First-principles data

Sc₄AgZn₂Al (C2/m), R-3m site ordering by r²SCAN => a-axis lattice constant 8.260 Å, b-axis length 4.767 Å, lattice constant c 8.259 Å, ρ 4.824 g/cm³, average nearest-neighbour interatomic distance 2.905 Å
MgScNO (Pbcm), at 1.5 GPa by HSE06 => a-axis lattice constant 7.282 Å, b-axis length 6.112 Å, lattice constant c 4.380 Å, ρ 3.382 g/cm³, average nearest-neighbour interatomic distance 2.045 Å, shortest center-to-vertex distance in the N coordination polyhedron 2.082 Å
CaGeS₂O₈ (R-3m) by r²SCAN => a-axis lattice constant 5.399 Å, lattice constant c 17.25 Å, ρ 3.487 g/cm³, average nearest-neighbour interatomic distance 1.626 Å
InAl3SbAs3 (P3m1), -1% biaxial strain in the (0001) plane by HSE06 => a-axis lattice constant 4.123 Å, lattice constant c 13.77 Å, ρ 4.441 g/cm³, average nearest-neighbour interatomic distance 2.494 Å, shortest center-to-vertex distance in the In coordination polyhedron 2.582 Å, largest In–ligand distance in the first coordination shell 2.807 Å
Ta₂Mo₂S₇Te (P3m1) by r2SCAN+D3(BJ) => a-axis lattice constant 3.291 Å, lattice constant c 24.98 Å, ρ 6.420 g/cm³, average nearest-neighbour interatomic distance 2.463 Å, shortest center-to-vertex distance in the Mo coordination polyhedron 2.405 Å, largest Mo–ligand distance in the first coordination shell 2.702 Å
K2UF6 (P-62m) by PBEsol => a-axis lattice constant 6.545 Å, lattice constant c 3.683 Å, ρ 5.228 g/cm³, average nearest-neighbour interatomic distance 2.367 Å; vs experiment: a = 6.54, c = 3.76 Å (β1, hexagonal, X-ray diffraction), density 5.1 g/cm³ (β1, hexagonal, X-ray diffraction)
LaYTa₂O₈ (P2) by HSE06 => a-axis lattice constant 5.207 Å, b-axis length 5.614 Å, lattice constant c 5.384 Å, ρ 7.623 g/cm³, average nearest-neighbour interatomic distance 1.987 Å, interaxial angle β in the conventional cell 96.63 deg
tetradymite-type Bi₂Te₂Se (R-3m), uniaxial [1-100] strain of +0.75% by HSE06+D3 => a-axis lattice constant 4.313 Å, lattice constant c 30.55 Å, ρ 7.649 g/cm³, average nearest-neighbour interatomic distance 3.041 Å, shortest center-to-vertex distance in the Se coordination polyhedron 3.089 Å, largest Se–ligand distance in the first coordination shell 3.094 Å; vs experiment: unstrained Bi2Te2Se (kawazulite, R-3m): density 8.08 g/cm³ (calculated from X-ray cell); unstrained Bi2Te2Se (tetradymite type, R-3m): a = 4.298 Å
GaBP₂ (P3m1), biaxially strained by -0.8% in the (11-20) plane by r²SCAN => a-axis lattice constant 3.491 Å, lattice constant c 11.74 Å, ρ 3.797 g/cm³, average nearest-neighbour interatomic distance 2.089 Å, shortest center-to-vertex distance in the Ga coordination polyhedron 2.237 Å, largest Ga–ligand distance in the first coordination shell 2.326 Å
orthorhombic distrontium silicide by r²SCAN => a-axis lattice constant 8.132 Å, b-axis length 5.147 Å, lattice constant c 9.581 Å, ρ 3.367 g/cm³, average nearest-neighbour interatomic distance 3.204 Å; vs experiment: a = 8.13, b = 5.16, c = 9.54 Å (diffraction, on the paper's own axes)
CoNi₁₂Ag₃ (P4/mmm) by PBEsol => a-axis lattice constant 3.589 Å, lattice constant c 14.32 Å, ρ 9.780 g/cm³, average nearest-neighbour interatomic distance 2.496 Å
Y₅ScSb₆ (C2/m), biaxially strained by -1.5% in the (001) plane by r²SCAN => a-axis lattice constant 7.431 Å, b-axis length 12.87 Å, lattice constant c 7.627 Å, ρ 5.875 g/cm³, average nearest-neighbour interatomic distance 3.024 Å, shortest center-to-vertex distance in the Sc coordination polyhedron 2.992 Å